Simulation summary

crystal & space group & system & functional & remark & electron affinity [eV] & lab value \\
\hline
MoSTe & - & sheet & rSCAN & doubtful & 3.5 & - \\
WZ AlAs & - & (11-20) facet, 10.1 Å film & DFT-PBE & - & 3.9 & AlAs (F-43m): electron affinity = 3.5 eV (300 K) \\
WAu2S4 & P-42m, no. 111 & two-dimensional structure, 2 layers & DFT-PBE & - & 4.0 & - \\
ordered Si0.5Ge0.5 & P3m1, no. 156 & (11-20) facet, 7.9 Å film, hydrogen-capped & PBEsol0 & - & 2.9 & - \\
HfGeO4 & Cmmm & (100) surface, 13.0 Å film & DFT-PBEsol & - & 6.8 & - \\
InP & - & (110) facet, 12.6 Å film & DFT-PBE & - & 4.2 & electron affinity = 4.4 eV ((110) face, derived from the photoelectric threshold) \\
AlGaNP & P3m1, no. 156 & (11-20) facet, 5.3 Å film & DFT-r2SCAN & - & 4.2 & - \\
ordered Ge0.5Si0.5O2 & P21/c, no. 14 & (001) facet, 9.4 Å film & vdW-DF-cx & - & 4.6 & - \\